{"compound": "TiNbCu₃", "space_group": "I4mm", "method": "DFT-PBEsol", "lattice constant a [Å]": 3.075, "lattice constant c [Å]": 14.44, "density [g/cm³]": 8.062, "mean distance to the nearest neighbour [Å]": 2.553, "shortest distance from Cu to its first shell of neighbours [Å]": 2.493, "longest distance from Cu to its first shell of neighbours [Å]": 3.232}
{"compound": "Pb₂TiSnO₆", "space_group": "Pmm2", "system": "+1% uniaxial strain along [100]", "method": "DFT-PBE", "lattice constant a [Å]": 4.064, "lattice constant b [Å]": 7.985, "lattice constant c [Å]": 4.261, "density [g/cm³]": 8.131, "mean distance to the nearest neighbour [Å]": 2.063, "shortest distance from Pb to its first shell of neighbours [Å]": 2.512}
{"compound": "TiTaO₄", "space_group": "Cmmm", "system": "+1% biaxial strain in the (100) plane", "method": "DFT-PBEsol", "lattice constant a [Å]": 6.595, "lattice constant b [Å]": 6.815, "lattice constant c [Å]": 3.013, "density [g/cm³]": 7.180, "mean distance to the nearest neighbour [Å]": 2.005, "shortest distance from Ti to its first shell of neighbours [Å]": 1.991}
{"compound": "ordered W₀.₅Mo₀.₅S₂", "system": "two-dimensional structure, +1.6% uniaxial strain along a shortest lattice vector", "method": "DFT-PBEsol", "lattice constant a [Å]": 3.194, "lattice constant b [Å]": 5.426, "mean distance to the nearest neighbour [Å]": 2.390, "height between the outermost atoms [Å]": 3.110, "shortest distance from Mo to its first shell of neighbours [Å]": 2.394, "longest distance from Mo to its first shell of neighbours [Å]": 2.402}
{"compound": "Hf₃ZrCN₃", "space_group": "Pmm2", "method": "DFT-PBEsol", "lattice constant a [Å]": 3.210, "lattice constant b [Å]": 4.526, "lattice constant c [Å]": 6.429, "density [g/cm³]": 12.10, "mean distance to the nearest neighbour [Å]": 2.252, "shortest distance from Zr to its first shell of neighbours [Å]": 2.263}
{"compound": "Ag₂PdAl", "space_group": "P3m1", "system": "at 2.5 GPa", "method": "DFT (r2SCAN)", "lattice constant a [Å]": 2.897, "lattice constant c [Å]": 8.702, "density [g/cm³]": 9.165, "mean distance to the nearest neighbour [Å]": 2.650}
{"compound": "GaCl2", "space_group": "Pnna", "system": "-1.5% biaxial strain in the (001) plane", "method": "DFT-PBEsol", "lattice constant a [Å]": 6.974, "lattice constant b [Å]": 9.320, "lattice constant c [Å]": 9.593, "density [g/cm³]": 2.996, "mean distance to the nearest neighbour [Å]": 2.329, "shortest distance from Cl to its first shell of neighbours [Å]": 2.186, "lab value": "GaCl2 (Pnna): a = 7.223, b = 9.721, c = 9.542 Å (diffraction, on the paper's own axes); unstrained GaCl2 (orthorhombic, Pnna): density 2.74 g/cm³ (298 K)"}
{"compound": "Mn₆Rh₂Zn₅", "space_group": "I4̄2m", "method": "DFT-PBE", "lattice constant a [Å]": 8.901, "lattice constant c [Å]": 9.286}
{"compound": "LaAgOS", "space_group": "P3m1", "system": "at 1.5 GPa", "method": "DFT-PBEsol", "lattice constant a [Å]": 4.114, "lattice constant c [Å]": 5.742, "density [g/cm³]": 5.817, "mean distance to the nearest neighbour [Å]": 2.382, "shortest distance from Ag to its first shell of neighbours [Å]": 2.389, "longest distance from Ag to its first shell of neighbours [Å]": 2.636, "lab value": "LaAgOS (P4/nmm) at ambient pressure: density 6.3 g/cm³ (directly measured, not from X-ray cell, measured density)"}
{"compound": "VGa₃", "space_group": "Pm3̄n", "system": "at 20 GPa", "method": "DFT-PBEsol", "remark": "not the ground state; doubtful", "lattice constant a [Å]": 4.752, "mean distance to the nearest neighbour [Å]": 2.446, "shortest distance from Ga to its first shell of neighbours [Å]": 2.376, "longest distance from Ga to its first shell of neighbours [Å]": 2.910, "change in volume [%]": -14.39}
{"compound": "cubic LaAlO₃", "space_group": "Pm3̄m", "system": "+1.2% biaxial strain in the (111) plane", "method": "DFT-PBEsol", "lattice constant a [Å]": 3.794, "density [g/cm³]": 6.503, "mean distance to the nearest neighbour [Å]": 2.051, "shortest distance from O to its first shell of neighbours [Å]": 1.897, "longest distance from O to its first shell of neighbours [Å]": 1.897, "strain normal to the (111) plane [%]": -0.566, "lab value": "unstrained LaAlO3 (cubic, Pm-3m): a = 3.792 Å (cubic cell); unstrained LaAlO3 (rhombohedral perovskite, R-3c): density 6.51 g/cm³"}
{"compound": "In3GaTe3Se", "space_group": "Immm", "system": "+2.4% uniaxial strain along [100]", "method": "DFT (r2SCAN)", "lattice constant a [Å]": 6.217, "lattice constant b [Å]": 6.095, "lattice constant c [Å]": 11.95, "density [g/cm³]": 6.424, "mean distance to the nearest neighbour [Å]": 2.934, "shortest distance from Te to its first shell of neighbours [Å]": 2.949}
{"compound": "ordered In₀.₅Sc₀.₅N", "space_group": "Pna2₁", "system": "-1.2% uniaxial strain along [100]", "method": "DFT-PBEsol", "lattice constant a [Å]": 6.041, "lattice constant b [Å]": 7.082, "lattice constant c [Å]": 5.507, "density [g/cm³]": 5.294, "mean distance to the nearest neighbour [Å]": 2.103, "shortest distance from In to its first shell of neighbours [Å]": 2.156}
{"compound": "TaNb₂B₂", "space_group": "P4/mbm", "system": "+4.5% biaxial strain in the (001) plane", "method": "DFT (r2SCAN)", "lattice constant a [Å]": 6.473, "lattice constant c [Å]": 3.215, "density [g/cm³]": 9.574, "mean distance to the nearest neighbour [Å]": 2.300, "shortest distance from Ta to its first shell of neighbours [Å]": 2.639, "longest distance from Ta to its first shell of neighbours [Å]": 2.875}
{"compound": "L12 Pt₃Mn", "system": "spins alternating (001) planes", "method": "DFT-PBE", "lattice constant a [Å]": 3.928, "density [g/cm³]": 17.54, "mean distance to the nearest neighbour [Å]": 2.774, "lab value": "Pt3Mn (Pm-3m): a = 3.89 Å"}
{"compound": "ordered Ga₀.₂₅Al₀.₇₅As₀.₂₅Sb₀.₇₅", "space_group": "Cm", "system": "+1% biaxial strain in the (100) plane", "method": "DFT-PBEsol", "lattice constant a [Å]": 14.08, "lattice constant b [Å]": 4.316, "lattice constant c [Å]": 7.466, "density [g/cm³]": 4.397, "mean distance to the nearest neighbour [Å]": 2.578, "shortest distance from Al to its first shell of neighbours [Å]": 2.475}
{"compound": "BaNiAl4O8", "space_group": "Imm2", "method": "PBE+U", "lattice constant a [Å]": 7.942, "lattice constant b [Å]": 8.977, "lattice constant c [Å]": 4.915}
{"compound": "Mg₂ZnO₃", "space_group": "P6̄m2", "method": "DFT (r2SCAN)", "lattice constant a [Å]": 3.475, "lattice constant c [Å]": 12.71, "density [g/cm³]": 4.046, "mean distance to the nearest neighbour [Å]": 2.007}
{"compound": "Hf₃TaS₃Se₅", "system": "two-dimensional structure", "method": "DFT (LDA)", "lattice constant a [Å]": 3.553, "lattice constant b [Å]": 12.32, "mean distance to the nearest neighbour [Å]": 2.526, "height between the outermost atoms [Å]": 3.272, "shortest distance from Se to its first shell of neighbours [Å]": 2.574, "longest distance from Se to its first shell of neighbours [Å]": 2.645}
{"compound": "R-phase BiFeO₃", "method": "DFT-PBEsol", "lattice constant a [Å]": 5.545, "lattice constant c [Å]": 13.63, "density [g/cm³]": 8.586, "mean distance to the nearest neighbour [Å]": 2.011, "lab value": "a = 5.58, c = 13.857 Å (powder X-ray diffraction), density 8.331 g/cm³ (perovskite, from unit-cell volume)"}
{"compound": "In₃P₂As", "space_group": "Imm2", "method": "DFT (LDA)", "lattice constant a [Å]": 4.174, "lattice constant b [Å]": 12.52, "lattice constant c [Å]": 5.895, "density [g/cm³]": 5.191, "mean distance to the nearest neighbour [Å]": 2.539}
{"compound": "PTaSi₂", "space_group": "R3m", "system": "at 8 GPa", "method": "DFT-PBE", "lattice constant a [Å]": 3.081, "lattice constant c [Å]": 21.68, "density [g/cm³]": 7.494, "mean distance to the nearest neighbour [Å]": 2.462, "mean distance from the P site to its 6 nearest neighbours [Å]": 2.436}
{"compound": "PdNi₇", "space_group": "P2/m", "method": "DFT-PBEsol", "lattice constant a [Å]": 4.306, "lattice constant b [Å]": 2.517, "lattice constant c [Å]": 8.246, "density [g/cm³]": 9.774, "mean distance to the nearest neighbour [Å]": 2.445, "β of the conventional cell [°]": 100.5}
{"compound": "Sr2CrWO6", "space_group": "Fm-3m", "method": "DFT-PBEsol", "lattice constant a [Å]": 7.789, "density [g/cm³]": 7.128, "mean distance to the nearest neighbour [Å]": 2.108, "lab value": "a = 7.832 Å (double perovskite)"}